Computed values

We ran HSE06+D3(BJ) on HfSnO$_{4}$ (hafnium tin oxide) [P$\bar{4}$m2] and found that its calculated band gap is 3.36 eV.
We ran HSE06@PBE on Cd$_{3}$F$_{2}$Br$_{2}$Cl$_{2}$ [Fmmm] (under uniaxial strain of +1% in the [001] direction) and found that its calculated band gap is 3.28 eV.
We ran PBE+D4 on In$_{3}$GaAs$_{2}$Sb$_{2}$ [P$\bar{4}$m2] ((001) biaxial strain, ε = +0.75%) and found that its calculated band gap is 0.00 eV.
When Rb$_{4}$PtPdF$_{12}$ (rubidium platinum palladium fluoride) [R$\bar{3}$m] is calculated with PBE, the calculated band gap is 1.56 eV.
We ran PBEsol on ordered Ta$_{1.5}$Nb$_{1.5}$Si$_{2}$ [Amm2] (+1.6% biaxial (001) strain at constant perpendicular cell length) and found that its calculated band gap is 0.00 eV.
We ran r2SCAN on BaNi$_{2}$As$_{2}$ (barium nickel arsenide) [C2/m] (+1.6% biaxial (001) strain at constant perpendicular cell length) and found that its calculated band gap is 0.00 eV. In experiments on unstrained BaNi2As2 (C2/m), the band gap is 0 eV (a metal, no gap).
When TaNbO$_{5}$ (tantalum niobium oxide) [Pmm2] (-3% [001] uniaxial strain, lateral dimensions fixed) is calculated with HSE06@PBE, the calculated band gap is 3.67 eV.
We ran HSE03 on wurtzite GaP [P6$_{3}$mc] and found that its calculated band gap is 1.91 eV. In the lab, GaP (P63mc) shows a band gap of 2.19 eV (nanostructure, film, 10 K, photoluminescence excitation).
We ran r2SCAN on PbTiO3 [R3m] and found that its calculated band gap is 2.53 eV.
When SiC$_{3}$ [P$\bar{6}$m2] is calculated with HSE06 (remark: doubtful: the step to a band edge, which was taken from another method's bands, may not hold here), the calculated band gap is 0.00 eV.
When TiSi2GeO8 [P-1] is calculated with LDA, the calculated band gap is 1.64 eV.
We ran PBE on NbW$_{2}$Mo$_{3}$ intermetallic [Cmm2] ((010) biaxial strain, ε = +1.5%) and found that its calculated band gap is 0.00 eV.